| crystal | space group | case | measured | method | remark | result |
|---|---|---|---|---|---|---|
| rhombohedral Ge1 N2 Zn1 | R3̄m, No. 166 | -1.2% biaxial strain in the (0001) plane | unstrained Ge1 N2 Zn1 (Pna21): band gap 3.4 eV (photoluminescence) | mBJ | - | calculated band gap 2.4 eV |
| tetragonal H2 Ti1 | I4/mmm, No. 139 | on the lattice of ZrH2 | unstrained H2 Ti1 (phase not stated): band gap 0 eV (a metal, no gap) | GGA-PBEsol | - | calculated band gap 0.0 eV |
| Heusler ScCu₂Al | - | - | - | LDA | - | mean atomic volume 14 A^3/atom |
| trigonal BaSi2 | P-3m1 | - | - | GGA-PBEsol | - | phonon contribution to the basal-plane electrical resistivity at 300 K 22.74 uOhm cm; ρc (phonon-limited, 300 K) 41.22 uOhm cm; λe-ph 0.404; mean free path of electrons at 300 K 8.206 nm |
| orthorhombic C1 Li1 | Immm, No. 71 | - | - | GGA-PBEsol | - | shear modulus (VRH average) 29.76 GPa; VRH Young's modulus 72.90 GPa; ν (Hill average) 0.225; polycrystalline P-wave velocity 7.788 km/s; polycrystalline transverse sound velocity 4.639 km/s |
| cubic Mg₂Si | - | +3% uniaxial strain along [111] | unstrained Mg2Si (Fm-3m): a = 6.351 Å; unstrained Mg2Si (fluorite, Fm-3m): density 1.94 g/cm³ (293 K) | GGA-PBEsol | - | unit-cell edge length a 6.367 angstrom; density ρ 1.975 g/cm³; mean nearest-neighbour distance 2.738 angstrom; shortest Mg–neighbor distance in the first coordination shell 2.738 angstrom; longest Mg bond length in the first coordination shell 2.813 angstrom; mean transverse normal strain -0.502 % |
| cubic As1 Co1 Ti1 | F4̄3m, No. 216 | on the lattice of TiCoSb | - | LDA | - | net magnetic moment μ 0.0 Bohr magnetons per atom |
| beta-SiC | - | -2.4% biaxial strain in the (001) plane | - | PET-OMAD-S (machine-learned potential) | - | E_strain 15.85 meV atom⁻¹; average in-plane stress (σxx + σyy)/2 (tensile > 0) -10.54 GPa |
| 2H-ZnS | - | -2% uniaxial strain along [0001] | unstrained ZnS (P63mc): electron mass 0.28 m_e (experimental value quoted from Madelung's 1992 compilation) | GGA-PBE | - | electron band mass 0.18 m_0 |
| trigonal Be2 Ca1 P2 | P3̄m1, No. 164 | - | - | PET-OMAD-S (machine-learned potential) | - | mean atomic volume 16 A^3/atom |
| Mo | - | +3% uniaxial strain along [111], other dimensions held | unstrained Mo (Im-3m): band gap 0 eV (a metal, no gap) | revPBE | - | calculated band gap 0.0 eV |
| zinc-blende CdS | F4̄3m, No. 216 | -1% biaxial strain in the (111) plane | - | MACE-MPA-0 (machine-learned potential) | - | E_strain 1.458 meV atom⁻¹; average in-plane stress (σxx + σyy)/2 (tensile > 0) -0.892 GPa |
| wurtzite BeO | P63mc | at 5 GPa | BeO (P63mc) at ambient pressure: a = 2.69 Å, density 3000 kg/m³ (300 K) | GGA-PBEsol | - | unit-cell edge length a 2.675 angstrom; length of lattice vector c 4.344 angstrom; density ρ 3.085 g/cm³; mean nearest-neighbour distance 1.633 angstrom; shortest Be–neighbor distance in the first coordination shell 1.633 angstrom; longest Be bond length in the first coordination shell 1.641 angstrom |
| sudburyite (PdSb) | P63/mmc | +1% biaxial strain in the (0001) plane | - | GGA-PBEsol | - | phonon contribution to the basal-plane electrical resistivity at 300 K 14.66 uOhm cm; ρc (phonon-limited, 300 K) 17.26 uOhm cm; λe-ph 0.560; mean free path of electrons at 300 K 7.223 nm |
| trigonal Al1 In1 N3 Sc1 | P3m1, No. 156 | - | - | PET-OMAD-S (machine-learned potential) | without LO-TO splitting | top zone-centre optical mode 665 1/cm |
| trigonal Al2 As1 Ga1 P2 | P3m1, No. 156 | +1% biaxial strain in the (0001) plane | - | PET-MAD-S 1.6 (machine-learned potential) | - | isotropic average of the lattice thermal conductivity tensor at 300 K 41.16 W/(m·K); phonon thermal conductivity κph in the plane normal to c at 300 K 45.15 W/(m·K); c-axis phonon thermal conductivity κph at T = 300 K 33.18 W/(m·K); average lattice thermal conductivity of the isotopically pure crystal at 300 K 41.76 W/(m·K) |